Simulation summary

MnC2O6 (#14); PBE+D3(BJ); largest atomic spin magnetic moment 2.894 μ_B
Ag6MnFe2O6 (#15); r2SCAN; largest atomic spin magnetic moment 4.390 μ_B
cubic calcium ruthenium trioxide (#221), in the SrRuO3 lattice; PBE (remark: doubtful); largest atomic spin magnetic moment 1.397 μ_B
magnesium ferrite (#141); PBE; largest atomic spin magnetic moment 3.816 μ_B; vs measured: MgFe2O4 (spinel, Fd-3m): ordered moment = 3.89 μB (for Fe, Fe3+ on tetrahedral A site, 14 mol% Mg on A sites, neutron diffraction)
CdMn3Te4 (#164), pressurized to 3 GPa; PBE; largest atomic spin magnetic moment 3.901 μ_B
TaFeB3 (#63); PBE; largest atomic spin magnetic moment 0.610 μ_B
PdNi (#187), AFM, alternating (0001) planes; PBE; largest atomic spin magnetic moment 0.754 μ_B; ΔE relative to the ferromagnetic (FM) start 51.50 meV per Ni atom
thortveitite-type manganese(II) pyrophosphate (#12), +1% (100) biaxial strain; LDA; largest atomic spin magnetic moment 4.370 μ_B; elastic strain energy 1.291 meV per atom; average in-plane stress (tensile positive) 2.050 GPa
CdMnTe2 (#6); rSCAN; largest atomic spin magnetic moment 4.274 μ_B
copper(II) oxide (#186); PBE (remark: doubtful); largest atomic spin magnetic moment 0.151 μ_B; vs measured: CuO (monoclinic, C2/c): ordered moment = 0.6 μB (for Cu)
Zn2Cr2Ta2O9 (C2); r2SCAN; largest atomic spin magnetic moment 3.670 μ_B
Li2CdMn3O8 (#166), (11-20) biaxial strain, ε∥ = +3%, ε⊥ = 0; PBE; largest atomic spin magnetic moment 2.522 μ_B; average in-plane stress (tensile positive) 5.628 GPa
Y4Fe9Si5 (#160); PBE; largest atomic spin magnetic moment 1.700 μ_B
Li6TiMn2F18 (#164); PBE+U; largest atomic spin magnetic moment 2.970 μ_B
Li3Ga2FeS6, two-dimensional structure; r2SCAN+rVV10 (remark: not the ground state); largest atomic spin magnetic moment 3.630 μ_B
CaFeBO4 (#37); r2SCAN; largest atomic spin magnetic moment 3.940 μ_B
cubic perovskite rubidium manganese trifluoride; PBEsol; largest atomic spin magnetic moment 4.109 μ_B
NiBrI (#160), (0001) biaxial strain, ε∥ = +2%, ε⊥ = 0; LDA; largest atomic spin magnetic moment 1.222 μ_B
Ba2FeF6 (#64); r2SCAN; largest atomic spin magnetic moment 3.670 μ_B; vs measured: Ba2FeF6 (I4/mmm): ordered moment = 3.46 μB (for Fe, 4.2 K)
RbFe4SbO7 (#186); r2SCAN; largest atomic spin magnetic moment 3.650 μ_B
YMn6Sn6 (P6/mmm), on the lattice of ZrMn6Sn6; optB88-vdW; largest atomic spin magnetic moment 2.160 μ_B; vs measured: unstrained YMn6Sn6 (P6/mmm): ordered moment = 1.95 μB (single crystal, for Mn, 1.5 K, single-crystal neutron diffraction)
Fe2NiP2O8 (P21/c); r2SCAN; largest atomic spin magnetic moment 3.650 μ_B
SRO (#140); PBEsol (remark: doubtful); largest atomic spin magnetic moment 1.094 μ_B; vs measured: SrRuO3 (perovskite, Pnma): ordered moment = 1.4 μB (for Ru, neutron diffraction)
monoclinic cupric fluoride; LDA (remark: not the ground state); largest atomic spin magnetic moment 0.684 μ_B; vs measured: ordered moment = 0.75 μB (monoclinic distorted rutile, for Cu, neutron powder diffraction)